NaAsS2 (space group P21/c); PBE+D3; volume per atom 22.0 Å3/atom [experiment: volume 23.13 Å³/atom (diffraction)]
MnO4V2 (space group Fd-3m); RPBE; cell parameter a 8.571 Å [experiment: a = 8.522 Å (cubic spinel, 298 K)]
rutile O2Ru; LDA; spin magnetic moment of Ru 0.00 μ_B
CdSb (space group Pbca); GGA-PBEsol; isotropic shear modulus 19.6 GPa; isotropic Young's modulus 51.7 GPa; isotropic Poisson ratio ν 0.319; elastic stiffness constant C11 70.8 GPa; elastic stiffness constant C12 36.9 GPa; elastic stiffness constant C13 30.9 GPa